[rev-vdW-DF2] Ge2Sc2S5 in P-3m1: unit-cell parameter a = 3.760 angstrom, lattice parameter c = 15.17 angstrom, density = 3.534 g/cc, mean distance to the closest neighbouring atom = 2.596 angstrom, average interlayer spacing = 15.17 angstrom
[DFT (PBE)] Ca2P in R-3m, (11-20) surface, 14.6 Å film: mean distance to the closest neighbouring atom = 2.786 angstrom, film thickness (nucleus to nucleus) = 12.71 angstrom, minimum nearest-neighbour distance = 2.694 angstrom
[HSE06@PBE] In₂GaAlN₄ (indium gallium aluminum nitride) in P3m1, (112̄0)-oriented surface, film thickness 8.4 Å: calculated band gap = 1.8 eV
[r2SCAN meta-GGA] Al₄C₂Si(112̄0) surface in R3̄m, film thickness 5.3 Å (remark: doubtful: it includes the strain energy of another functional's geometry): specific surface energy = 1.3 J/m^2
[PBE+D3(BJ)] CdZnO₂ (cadmium zinc oxide) in R3m, (112̄0)-oriented surface, film thickness 5.0 Å: E_vac − E_VBM = 5.5 eV
[DFT (PBEsol)] hexagonal La2O3 in P-3m1: V/N = 16 Å³/atom; vs lab value: La2O3 (Ia-3): volume 18.62 Å³/atom (diffraction)
[DFT (PBEsol)] Mn₄Co₂CuAuAl₈ in Fmmm: magnetic moment per atom = 0.5 μB/atom
[DFT (PBE)] MgCdPI in P3m1, neutral P vacancy, under -1% of biaxial strain in the (0001) plane (on the ordered crystal's own axes), 36-atom cell: calculated highest occupied to lowest unoccupied eigenvalue gap = 0.000 eV
[MACE-MPA-0 (machine-learned potential)] B₂Nb₂S₇O in Cm: polycrystalline transverse sound velocity = 2.723 km s⁻¹, Debye temperature (elastic) = 349.5 K
[WC] InAl₂As₃ (indium aluminum arsenide) in P3m1, (112̄0)-oriented surface, film thickness 8.2 Å: calculated band gap = 1.2 eV
[HSE06@PBE] As₂SSe₂ in Cm, 2D slab, 1L: calculated band gap = 1.6 eV; vs lab value: bulk As2SSe2 (amorphous): optical gap 1.94 eV
[SevenNet-0 (machine-learned potential)] In₄GaSb₂As₃ in Cm: V/N = 31 Å³/atom
[DFT (PBE)] rhenium(VI) oxide in P6₃22, Nb replacing Re (NbRe), doped at 1 in 6, biaxially strained by +1.5% in the (0001) plane (remark: doubtful: it includes the strain energy of another functional's geometry): substitutional energy = -2.7 eV
[SevenNet-0 (machine-learned potential)] hafnon (hafnium(IV) silicate): V/N = 11 Å³/atom; vs lab value: volume 10.73 Å³/atom (diffraction)
[r2SCAN+D4] CuH₂AsO₄ in Pna2₁, neutral vacancy on the H sublattice (VH) (site 2 of 2), 32-atom host supercell, chemical potentials taken from the elemental phases (remark: doubtful: it includes the strain energy of another functional's geometry): energy of formation = 0.4 eV
[DFT (PBE)] Ga₄AlSb₅ (gallium aluminum antimonide) in R3m: V/N = 30 Å³/atom
[PBE+D3] Bi4S3Se3 in C2/m, sheet, 1 layer: calculated band gap = 1.0 eV
[DFT (PBE)] SnSi5C3Ge3 in P1, As substituting for Ge (site 1 of 3), 1 in 6: DOS within ~0.4 eV of E_F = 0.165 states/eV per atom
[DFT (PBE)] AlInO₃ (aluminum indium oxide) in P6₃/mmc, (101̄0)-oriented surface, film thickness 8.5 Å: E_vac − E_VBM = 5.8 eV
[DFT-LDA] alpha-cristobalite silicon(IV) oxide in P4₁2₁2, Sb replacing Si (SbSi), with 12.5% antimony: calculated largest energy gap near the Fermi level = 3.347 eV, calculated highest occupied to lowest unoccupied eigenvalue gap = 0.426 eV; vs lab value: undoped SiO2 (phase not stated): band gap 9.0 eV (indirect)
[DFT-LDA] zinc blende indium monoantimonide(110) surface, film thickness 9.1 Å: E_vac − E_VBM = 4.7 eV; vs lab value: ionisation energy 4.77 eV (single crystal, (110) face, photoelectric threshold)
[DFT (PBEsol)] InScO₃ (indium scandium oxide) in C2/m: average distance from In to its 4 nearest neighbors = 2.111 angstrom
[DFT (PBEsol)] Ga₂AsP(010) surface in Cm, film thickness 11.7 Å: mean distance to the closest neighbouring atom = 2.356 angstrom, film thickness (nucleus to nucleus) = 10.35 angstrom, minimum nearest-neighbour distance = 2.296 angstrom
[DFT (PBE)] Ge₃Si₃C₂ in R3m, As replacing Si (AsSi) (next to 3 C and 1 Si), 1 out of 12: substitutional energy = 0.9 eV
[optB88-vdW] Ta-W compound Ta₃W₅ in Pmmm: DOS within ~0.4 eV of E_F = 0.564 states/eV per atom
[PET-MAD-S 1.6 (machine-learned potential)] γ-molybdenum monocarbide: enthalpy of formation = -0.2 eV atom⁻¹; vs lab value: formation enthalpy -8.4 kJ/mol (simple hexagonal, 298 K)
[DFT (PBEsol)] hexagonal close-packed elemental ruthenium(0001) surface, film thickness 12.7 Å: specific surface energy = 3.0 J/m^2
[DFT (PBE)] W₅Ge₂Si₈ in C2/m: DOS within ~0.4 eV of E_F = 0.169 states/eV per atom
[r2SCAN meta-GGA] MnRhP₄ (manganese rhodium phosphide) in P2/m, (110)-oriented surface, film thickness 7.3 Å (remark: doubtful): work function Φ = 5.0 eV
[DFT-LDA] In₃GaSe₄ (indium gallium selenide) in P3m1, S replacing Se (SSe) (site 4 of 4), 1 out of 16 (remark: doubtful: it includes the strain energy of another functional's geometry): substitutional energy = -0.3 eV
[DFT (PBEsol)] GeSb₂SeTe₃, Cl replacing Te (ClTe) (next to 3 Sb) in a sheet, 1 out of 12 (remark: doubtful): work function Φ = 4.6 eV
[DFT-LDA] Ni-Fe compound NiFe in R3̄m, (101̄0)-oriented surface, film thickness 3.6 Å: magnetic moment per atom = 1.8 μB/atom